Calculated properties

| crystal | space group | case | observed | method | remark | result |
|---|---|---|---|---|---|---|
| Mg<sub>2</sub>Zn<sub>3</sub>S<sub>5</sub> | Cm | nitrogen-on-sulfur substitution (site 1 of 5), sublattice concentration 1/15 | - | r2SCAN | doubtful: the moment doesn't fit the electron count, so bands are partly filled on this k-mesh | computed largest gap near E<sub>F</sub> 2.856 eV; computed gap between the highest occupied and lowest unoccupied levels 0.000 eV |
| GeSi7 | Pmm2 | Sn substituting for Ge, 1 in 4 | - | HSE06@PBE | - | computed largest gap near E<sub>F</sub> 0.999 eV; computed gap between the highest occupied and lowest unoccupied levels 0.999 eV |
| YScInN<sub>3</sub> | Cmmm | - | - | LDA | - | computed largest gap near E<sub>F</sub> 0.552 eV; computed gap between the highest occupied and lowest unoccupied levels 0.552 eV |
| WMoS<sub>4</sub> | P-6m2 | neutral tungsten-on-molybdenum antisite, 24-atom supercell | undoped WMoS4 (alloy, P63/mmc): band gap 1.4 eV (photoluminescence at ambient conditions) | B3LYP | doubtful: the step to a band edge, which was taken from another method's bands, may not hold here | computed largest gap near E<sub>F</sub> 1.865 eV; computed gap between the highest occupied and lowest unoccupied levels 1.865 eV |
| GeSi<sub>3</sub>O<sub>8</sub> | Cmmm | neutral vacancy on the oxygen sublattice (site 3 of 3), 24-atom supercell | - | PBEsol | - | computed largest gap near E<sub>F</sub> 2.477 eV; computed gap between the highest occupied and lowest unoccupied levels 2.477 eV |
| matlockite (PbFCl) | P4/nmm | - | band gap 5.2 eV (single crystal, reflection spectroscopy) | PBEsol | - | computed largest gap near E<sub>F</sub> 3.344 eV; computed gap between the highest occupied and lowest unoccupied levels 3.344 eV |
| W<sub>4</sub>SSe<sub>7</sub> | Pm | iodine-on-selenium substitution (site 2 of 7), sublattice concentration 1/14 | - | rVV10 | - | computed largest gap near E<sub>F</sub> 0.676 eV; computed gap between the highest occupied and lowest unoccupied levels 0.000 eV |
| ZrS<sub>2</sub> (zirconium disulfide) | - | isolated sheet | - | HSE06 | - | computed largest gap near E<sub>F</sub> 1.916 eV; computed gap between the highest occupied and lowest unoccupied levels 1.916 eV |
| Zn<sub>3</sub>S<sub>2</sub>Se | Imm2 | - | - | HSE06@PBE | - | computed largest gap near E<sub>F</sub> 2.903 eV; computed gap between the highest occupied and lowest unoccupied levels 2.903 eV |
| Sc<sub>3</sub>InN<sub>4</sub> | I4/mmm | tin-on-indium substitution, sublattice concentration 1/4 | - | LDA | - | computed largest gap near E<sub>F</sub> 0.616 eV; computed gap between the highest occupied and lowest unoccupied levels 0.000 eV |
| 4H-silicon carbide | P6<sub>3</sub>mc | aluminum-on-silicon substitution (site 1 of 2), (0001)-oriented, in-plane biaxial strain of +1%, 1 of 16 sites doped | undoped SiC (4H, P63mc): band gap 3.26 eV (below 5 K) | LDA | - | computed largest gap near E<sub>F</sub> 2.110 eV; computed gap between the highest occupied and lowest unoccupied levels 0.000 eV |
| MgSnN<sub>2</sub> (magnesium tin nitride) | R3m | carbon-on-nitrogen substitution (next to 3 Mg and 1 Sn), sublattice concentration 1/14 | undoped MgSnN2 (alloy, Fm-3m): band gap 2.3 eV | HSE06 | doubtful: the moment doesn't fit the electron count, so bands are partly filled on this k-mesh | computed largest gap near E<sub>F</sub> 0.679 eV; computed gap between the highest occupied and lowest unoccupied levels 0.000 eV; M<sub>tot</sub> per cell 1.25 Bohr magnetons; maximum spin magnetic moment on a single atom 0.478 Bohr magnetons |
| In3Al2As5 | Cm | - | - | PBE | - | computed largest gap near E<sub>F</sub> 0.454 eV; computed gap between the highest occupied and lowest unoccupied levels 0.454 eV |
| Li<sub>3</sub>Bi (lithium bismuthide) | P6<sub>3</sub>/mmc | neutral vacancy on the bismuth sublattice, 24-atom supercell | undoped Li3Bi (Fm-3m): band gap 0.7 eV (thermal gap) | r2SCAN+D3(BJ) | doubtful: the moment doesn't fit the electron count, so bands are partly filled on this k-mesh | computed largest gap near E<sub>F</sub> 0.539 eV; computed gap between the highest occupied and lowest unoccupied levels 0.000 eV |
| SiGe5N8 | Pm | neutral Ge vacancy (site 3 of 5), 28-atom cell | - | AM05 | - | computed largest gap near E<sub>F</sub> 1.761 eV; computed gap between the highest occupied and lowest unoccupied levels 0.000 eV |
| In<sub>4</sub>PAs<sub>2</sub>Sb | Pm | - | - | PBE0 | - | computed largest gap near E<sub>F</sub> 0.482 eV; computed gap between the highest occupied and lowest unoccupied levels 0.482 eV |
| SnSiO<sub>4</sub> | Cmmm | bismuth-on-tin substitution, +1% (001) epitaxial strain ({001} in tetragonal indexing), dopant fraction 1/4 | - | PBE | - | computed largest gap near E<sub>F</sub> 1.002 eV; computed gap between the highest occupied and lowest unoccupied levels 0.000 eV |
| ScZnAlO<sub>4</sub> | R3m | indium-on-zinc substitution, -3% biaxial strain in the (0001) plane (indexed on the ordered cell), 1 in 4 | - | r2SCAN | - | computed largest gap near E<sub>F</sub> 3.007 eV; computed gap between the highest occupied and lowest unoccupied levels 0.000 eV |
| Na<sub>2</sub>Li<sub>4</sub>CdCl<sub>8</sub> | I4/mmm | neutral cadmium-on-sodium antisite, 30-atom supercell | - | PBE+D3 | - | computed largest gap near E<sub>F</sub> 3.435 eV; computed gap between the highest occupied and lowest unoccupied levels 0.000 eV |
| Sr<sub>4</sub>Se<sub>3</sub>S | Pm-3m | neutral sulfur-on-selenium antisite, 32-atom supercell | - | r2SCAN | - | computed largest gap near E<sub>F</sub> 2.730 eV; computed gap between the highest occupied and lowest unoccupied levels 2.730 eV |
| Al6C3N2 | R-3m | S substituting for N, 1 in 6 | - | PBE | doubtful: the moment doesn't fit the electron count, so bands are partly filled on this k-mesh | computed largest gap near E<sub>F</sub> 0.211 eV; computed gap between the highest occupied and lowest unoccupied levels 0.000 eV |
| willemite-II silicon nitride | I-43d | - | Si3N4 (amorphous): band gap 5.0 eV (298 K) | HSEsol | - | computed largest gap near E<sub>F</sub> 5.401 eV; computed gap between the highest occupied and lowest unoccupied levels 5.401 eV |
| HfZrO<sub>4</sub> (HZO) | P2<sub>1</sub> | - | - | HSE06@PBE | - | computed largest gap near E<sub>F</sub> 5.680 eV; computed gap between the highest occupied and lowest unoccupied levels 5.680 eV |
| Al<sub>2</sub>B<sub>3</sub>N<sub>5</sub> | R3m | lead-on-aluminum substitution (site 2 of 2), sublattice concentration 1/8 | - | r2SCAN | - | computed largest gap near E<sub>F</sub> 1.284 eV; computed gap between the highest occupied and lowest unoccupied levels 0.549 eV |